With PBE+D3(BJ), we obtain for a sheet of Bi2Sb2SeTe5 (Pm) (2 monolayers) a cleavage energy of 0.43 J/m^2.
With HSE06@PBE, we obtain for a sheet of sodium hexachloroniobate (P21/c) (layer number N = 1) a calculated bandgap of 3.93 eV.
With LAK, we obtain for CNb2S MAX phase an electronic density of states near the Fermi level (within about 0.4 eV) of 0.410 states/eV per atom.
With DFT-PBE, we obtain for the (100) surface plane of MnP-type zirconium monotelluride (t_film = 11.1 Å) an E_surf of 1.26 J/m^2.
Calculations on a neutral missing aluminum atom (site 3 of 3) in Al6NP5 (P31m) (36-atom supercell, referenced to the pure elements) with PET-OMat-S (machine-learned potential) yield a defect formation energy of 4.49 eV.
Calculations on the (001) surface plane of MgPb (Pmma) (t_film = 16.0 Å) with PET-MAD-S 1.6 (machine-learned potential) (remark: doubtful) yield an E_surf of 0.37 J/m^2.
Calculations on rock-salt YSe (Fm-3m) with DFT-PBEsol yield an electronic density of states near the Fermi level (within about 0.4 eV) of 0.497 states/eV per atom.
With SevenNet-l3i5 (machine-learned potential), we obtain for L12 Pt3V a formation energy from the elements of -0.45 eV atom⁻¹. In experiments on Pt3V (I4/mmm), the formation enthalpy is -110 kJ/mol (direct synthesis calorimetry at 1473 K).
Calculations on the (010) surface plane of Al2AsGa3P4 (Cm) (t_film = 3.9 Å) with DFT-PBEsol yield a CBM depth below vacuum of 3.83 eV.
Calculations on Sb substituting for Sn in Au6SnGe (Pmm2) (1 in 4) with PBE+D3 yield an electronic density of states near the Fermi level (within about 0.4 eV) of 0.291 states/eV per atom.
Calculations on Cu2Na (Fd-3m) with r²SCAN+SOC yield an electronic density of states near the Fermi level (within about 0.4 eV) of 0.275 states/eV per atom.
With PET-OMat-S (machine-learned potential), we obtain for a neutral missing scandium atom (site 1 of 4) in AlInN8Sc6 (P2/m) (32-atom supercell, referenced to the pure elements) a defect formation energy of 9.13 eV.
Calculations on Co9MoNbTa (R3m) with SevenNet-l3i5 (machine-learned potential) yield a formation energy from the elements of -0.17 eV atom⁻¹.
With DFT-PBE, we obtain for a neutral missing magnesium atom in Ag2Mg (C2/m) (calculated in a cell of 36 atoms) a mean outward relaxation of the nearest neighbours around the defect of -0.035 Å and a maximum atomic displacement in the host lattice of 0.115 Å.
Calculations on the (100) surface of WGeSi (I4mm) (6.6 Å film) with DFT-PBE yield an electronic density of states near the Fermi level (within about 0.2 eV) of 0.761 states/eV per atom.
With MACE-MPA-0 (machine-learned potential), we obtain for a neutral missing aluminum atom in wurtzite aluminum arsenide (P63mc) (72-atom host supercell, Al-rich regime) a defect formation energy of 3.52 eV.